InAg2F5 (Immm); r2SCAN+D3(BJ)-ATM; mean electron mass: 0.49 electron masses
w-BN (P63mc), -4.5% uniaxial strain along [11-20]; PET-OMat-S (machine-learned potential); volume: 6 Å³ per atom [measured: unstrained BN (F-43m): volume 5.91 Å³/atom (diffraction)]
TiGaO (P4/nmm); MACE-MPA-0 (machine-learned potential); lowest optical phonon at the zone centre (negative if imaginary): -38.88 cm⁻¹
Ni6VTa (Cmmm), +1% strain applied along the [100] axis; HISS; volume: 11 Å³ per atom
PdMn7 (Im-3m); GGA-PBEsol; computed band gap: 0.0 eV
Nb2CSb (R-3m); MS1; energy of formation: -0.4 eV per atom
BiGd2O2 (I4/mmm), -1% (001) biaxial strain; BLYP+U; net moment: 2.8 μB per atom
CdBr2 (R-3m); LDA; volume: 26 Å³ per atom
InHg2AgSe4 (I-42m), -2% (001) biaxial strain; r²SCAN; energy relative to the unstrained cell: 2.708 meV/atom; mean in-plane stress, positive in tension: -0.754 GPa
AuLuO2 (P63/mmc); GGA-PBEsol; bulk modulus: 133 GPa
NBrCl (P-1); LDA (remark: doubtful); hole mass (harmonic mean over directions): 1.899 m_e
Hg3ZnSSeTe2 (Cm); Stillinger-Weber (force field); bulk modulus: 53 GPa
InScN2 (R-3m); LDA; computed smallest direct gap: 2.748 eV
NbHf2ScO8 (I-4); GGA-PBEsol; static permittivity: 48
Al3ZnSr3Si2 (P-62m); GGA-PBEsol; lowest optical phonon at the zone centre (negative if imaginary): 89.94 cm⁻¹; resistivity from phonons at 300 K (in the basal plane): 84.81 μΩ cm; resistivity from phonons at 300 K (along c): 50.74 μΩ cm; electron-phonon coupling constant λ: 0.726; electrons' mean free path at 300 K: 4.320 nm
CuNiTe (F-43m); PET-OMat-S (machine-learned potential) (remark: without LO-TO splitting); top optical phonon: 207 cm⁻¹
Sr4Te3 (R-3m), at 1 GPa; r²SCAN; change in volume: -3.403 %
Ge2O3 (P21/c); GGA-PBEsol; bulk modulus: 127 GPa
Mg4GeTe3S2 (Cm), lattice parameters set to Mg4GeSe3S2 values; r²SCAN (remark: doubtful); mean electronic relative permittivity: 17.50; long-wavelength refractive index (mean over directions): 4.184
PdAuZn (I4mm), +2.25% biaxial strain in the (001) plane; GGA-PBEsol; volume: 15 Å³ per atom
CdPbAg2Cl6 (R3); LDA; lowest optical phonon at the zone centre (negative if imaginary): 37.44 cm⁻¹
Al4Ga3InLa2 (Amm2), -1.6% strain applied along the [001] axis; vdW-DF3-opt2; density of states within about 0.2 eV of the Fermi level: 0.515 states/eV per atom
CaNaAt3 (P63/mmc), at p = 3 GPa; PET-MAD-S 1.6 (machine-learned potential); volume: 40 Å³ per atom
Sn2MgS2Se (Immm); LDA; volume: 22 Å³ per atom
Hg2AuBSe4 (I-4); r²SCAN; energy of formation: -0.1 eV per atom
In3PdSr2 (Cm); LDA (remark: doubtful: it includes the strain energy of another functional's geometry); energy of formation: -0.6 eV per atom
BaCaBiBr (R-3m); HSE; computed smallest direct gap: 2.452 eV
SnCrO2 (P63/mmc), -0.75% (11-20) biaxial strain; PET-OMat-S (machine-learned potential) (remark: without LO-TO splitting); top optical phonon: 590 cm⁻¹
Ga2In3P3Sb2 (R3m); HSE; energy of formation: -0.2 eV per atom
AlGaScN3 (I4mm), -0.8% strain applied along the [001] axis; PBEsol on HSE06 bands + spin-orbit coupling; electron mobility at 300 K (mean over directions): 182.4 cm²/(V s); electron mobility at 300 K (along the stress): 1.817 cm²/(V s); electron mobility at 300 K (across the stress, on average): 272.7 cm²/(V s); hole mobility at 300 K (mean over directions): 136.0 cm²/(V s); hole mobility at 300 K (along the stress): 75.41 cm²/(V s); hole mobility at 300 K (across the stress, on average): 166.2 cm²/(V s)
NiSiO3 (R-3); HSE; lattice constant a: 4.702 Å; lattice constant c: 13.62 Å; density: 5.149 g/cm³; mean distance to the nearest neighbour: 1.808 Å; shortest distance from Si to its first shell of neighbours: 1.759 Å; longest distance from Si to its first shell of neighbours: 1.815 Å
GaZnAgSr (R3m), lattice parameters set to SrPdZnGa values; HSE; density of states within about 0.2 eV of the Fermi level: 0.423 states/eV per atom; mean Fermi velocity: 6.560 10⁵ m/s